Calculated properties

[PBEsol] In12P6As3BiSb2 in P1, No. 1: formation energy per atom = -0.12 eV atom⁻¹
[r²SCAN] MnTiO4 in Cmmm, No. 65 (remark: not the ground state; doubtful: it includes the strain energy of another functional's geometry): formation energy per atom = -2.67 eV atom⁻¹
[vdW-DF-C09] Zr3Ge3N8 in R3 (remark: doubtful: it relaxed to a cell whose proportions differ from the given one's by over 8%): formation energy per atom = -0.94 eV atom⁻¹
[WC] TiTaSi2 in Pmm2, No. 25 (remark: doubtful: it includes the strain energy of another functional's geometry): formation energy per atom = -0.44 eV atom⁻¹
[LDA] HgPbAsBi in R3m, No. 160 (remark: doubtful: it includes the strain energy of another functional's geometry): formation energy per atom = 0.25 eV atom⁻¹
[LDA] AuCu3-type LaPd3 (remark: doubtful: it includes the strain energy of another functional's geometry): formation energy per atom = -0.79 eV atom⁻¹
[PBEsol] AuBiTeSe in R3m, No. 160: formation energy per atom = -0.11 eV atom⁻¹
[MACE-MPA-0+D3(BJ) (machine-learned potential)] ScAgOSe in I41md, No. 109: formation energy per atom = -1.48 eV atom⁻¹
[PBE] ScAlO3 in R3c, No. 161 (remark: doubtful: it includes the strain energy of another functional's geometry): formation energy per atom = -3.20 eV atom⁻¹
[PBE] K2WF4Cl2 in P4/mmm: formation energy per atom = -1.76 eV atom⁻¹
[LDA] WMoSe4 in P-6m2, No. 187 (remark: doubtful: it includes the strain energy of another functional's geometry): formation energy per atom = -0.67 eV atom⁻¹
[LDA] SbGa2AlN4 in Pm, No. 6 (remark: doubtful: it includes the strain energy of another functional's geometry): formation energy per atom = -0.51 eV atom⁻¹
[PET-MAD-S 1.6 (machine-learned potential)] InSe in F-43m, No. 216 (remark: doubtful: it includes the strain energy of another functional's geometry): formation energy per atom = -0.31 eV atom⁻¹; vs expt.: InSe (R3m): formation enthalpy -118 kJ/mol (at 298 K)
[vdW-DF-cx] HfTi2MoN4 in P3m1, No. 156: formation energy per atom = -1.69 eV atom⁻¹
[PBEsol] Ta2Nb2WB5 in R-3m, No. 166: formation energy per atom = -0.57 eV atom⁻¹
[MACE-MPA-0 (machine-learned potential)] InGa3N2Sb2 in Cm, No. 8: formation energy per atom = 0.00 eV atom⁻¹
[SevenNet-0 (machine-learned potential)] Ga3As2Sb in Cm, No. 8: formation energy per atom = -0.26 eV atom⁻¹
[PW91] HfGeO4 in P-4m2, No. 115 (remark: doubtful: it includes the strain energy of another functional's geometry): formation energy per atom = -2.36 eV atom⁻¹
[PBEsol] Zr2CSi in R-3m: formation energy per atom = -0.79 eV atom⁻¹
[PET-OMat-S+D3(BJ) (machine-learned potential)] W2Se3Te in Pmm2, No. 25: formation energy per atom = -0.42 eV atom⁻¹
[SevenNet-0 (machine-learned potential)] TiSi3O8 in C2, No. 5: formation energy per atom = -2.89 eV atom⁻¹
[PBE] CrNbO4 in Cmmm, No. 65: formation energy per atom = -2.33 eV atom⁻¹
[PBE+U] Ca4Ni6SO16 in Fmm2, No. 42: formation energy per atom = -1.75 eV atom⁻¹
[AM05] MgCdO2 in P3m1, No. 156: formation energy per atom = -1.75 eV atom⁻¹